| formula | space group | case | expt. | functional | remark | result |
|---|---|---|---|---|---|---|
| BaSr2CaTe4 | Cmmm | - | - | TASK | - | hole effective mass (harmonic mean over directions) 0.444 m₀ |
| AgBaI₃ | C2/m | - | - | PBEsol | - | K_0 20 GPa |
| AlMnNiTi | F4̄3m | - | - | PBEsol | - | E_form -0.4 eV/atom |
| Ge₄HfLu | Pm | - | - | PET-OMAD-S (machine-learned potential) | without LO-TO splitting | maximum zone-center phonon frequency (no LO-TO splitting) 235 cm⁻¹ |
| Ag₂AuF₆K₃ | C2/m | - | - | HSE06 | - | computed E_gap 4.2 eV |
| Al₄BP₅ | I4̄m2 | - | - | r²SCAN | - | wavenumber of the lowest-lying optical phonon at the Brillouin zone centre (negative if imaginary) 107.2 cm⁻¹; mean phonon thermal conductivity κ_ph at a temperature of 300 K 36.02 W/(m·K); lattice thermal conductivity κ_⊥ (normal to c) at 300 K 38.85 W/(m·K); Tr(κ_L)/3 at 300 K with zero isotopic mass variance 36.16 W/(m·K) |
| MoTa₃W₂ | P2/m | - | - | r2SCAN+SOC | - | average DOS within approximately ±0.2 eV of the Fermi level 0.728 states/eV per atom |
| YLu3Zr2P6 | Amm2 | +1.5% biaxial strain in the (010) plane, other dimensions held | - | PET-OMAD-S (machine-learned potential) | - | energy difference ΔE with respect to the unstrained lattice 6.760 meV per atom; mean biaxial stress (tension positive) 3.565 GPa |
| As₆Ba₂Ca₃Sr | R32 | - | - | PBEsol | - | volume per atom 30 Å³/atom |
| ordered CoNiAs₀.₂₅P₀.₇₅ | I4mm | - | - | MACE-MPA-0 (machine-learned potential) | - | frequency of the highest optical mode at Γ in the computed cell 449.6 cm⁻¹; excess enthalpy over a mechanical mixture of P4/nmm CoNiP and P4/nmm CoNiAs 5.369 meV per atom |
| H₆Mg₂Sr | P3̄1m | -2.25% isotropic strain within the (112̄0) plane | - | HISS | without LO-TO splitting | maximum zone-center phonon frequency (no LO-TO splitting) 1408 cm⁻¹ |
| FeLa₂O₆Zn | R3̄ | - | - | PBEsol | - | wavenumber of the lowest-lying optical phonon at the Brillouin zone centre (negative if imaginary) 56.86 cm⁻¹ |
| Ag₂BaMg₂ | I4/mmm | - | - | PET-MAD-S 1.6 (machine-learned potential) | - | C44 19.94 GPa; ν_VRH 0.332; aggregate compressional wave velocity V_P 3.483 km s⁻¹; v_t (polycrystal) 1.747 km s⁻¹; elastic Debye temperature θ_D 195.8 K |
| B2 MnNi | - | ε = +4.5% along [111], all other strain components zero | unstrained MnNi (L1_0, P4/mmm): band gap 0 eV (a metal, no gap) | PBEsol+DMFT | - | computed E_gap 0.0 eV |
| AuSbSn | F4̄3m | - | - | PBEsol | - | E_form -0.1 eV/atom |
| Cu3Au-type Pt₃Zn | - | keeping the CoPt₃ lattice | - | LDA | - | wavenumber of the lowest-lying optical phonon at the Brillouin zone centre (negative if imaginary) 124.3 cm⁻¹ |
| Cd₂MgSeTe₂ | Imm2 | - | - | N12-SX | - | computed E_gap 1.9 eV |
| bismuth oxyselenide (Bi₂O₂Se) | I4/mmm | P = 2.5 GPa | Bi2O2Se (I4/mmm) at ambient pressure: volume 18.49 Å³/atom (diffraction) | PBEsol | - | volume per atom 18 Å³/atom |
| In₂S₂Te | I4₁md | - | - | PBEsol | doubtful | hole effective mass (harmonic mean over directions) 2.196 m₀ |
| alpha-plumbic oxide | Pbcn | sheared by +2.4% between the [001] and [100] axes | - | HSE06 | - | computed E_g (direct) 0.366 eV; energy difference ΔE with respect to the unstrained lattice 1.412 meV per atom; tangential stress 1.403 GPa |
| Ga₃GdO₆ | R3 | - | - | HSE06 | without LO-TO splitting | maximum zone-center phonon frequency (no LO-TO splitting) 699 cm⁻¹ |
| BaMnAs | P4/nmm | - | - | PBEsol+DMFT | - | maximum PM-phase persistent d-shell moment 3.103 Bohr magnetons; maximum short-time (τ = 0) d-shell moment 3.357 Bohr magnetons |
| Ca₂MgSe₃ | P3̄m1 | - | - | SevenNet-0 (machine-learned potential) | - | C44 25.16 GPa; ν_VRH 0.305; aggregate compressional wave velocity V_P 4.661 km s⁻¹; v_t (polycrystal) 2.468 km s⁻¹; elastic Debye temperature θ_D 283.0 K |
| Sc3AsS2Se4 | Cm | - | - | r2SCAN+D3(BJ) | - | volume per atom 23 Å³/atom |
| GaIn₂S₆Sc | Pm | - | - | PBEsol | - | elastic Debye temperature θ_D 242.0 K |
| CdPt₅ | P4/mmm | - | - | PBEsol | - | volume per atom 16 Å³/atom |
| Ga₂Se₅ | C2/m | - | - | r2SCAN+D3(BJ) | - | average Se nearest-neighbor distance 2.450 angstrom |
| Ca2Au2CoNiP4 | C222 | - | - | PET-OMat-S (machine-learned potential) | - | volume per atom 17 Å³/atom |
| BiIn₂LaS₄ | P2/m | - | - | r2SCAN+SOC | - | E_form -1.0 eV/atom |
| S₂SeY₃ | P3̄m1 | - | - | PBEsol | - | volume per atom 21 Å³/atom |
| Au₂BaNi | R3̄m | - | - | PBEsol | - | wavenumber of the lowest-lying optical phonon at the Brillouin zone centre (negative if imaginary) 56.44 cm⁻¹; ρ_ph(300 K) in the ab plane 11.85 micro-ohm cm; phonon contribution to the c-axis resistivity at 300 K 67.50 micro-ohm cm; electron-phonon coupling constant λ 0.257; 300 K electron mean free path 8.905 nm |
| Ca₂H₅Ir | I4mm | - | - | r²SCAN | - | E_form -0.7 eV/atom |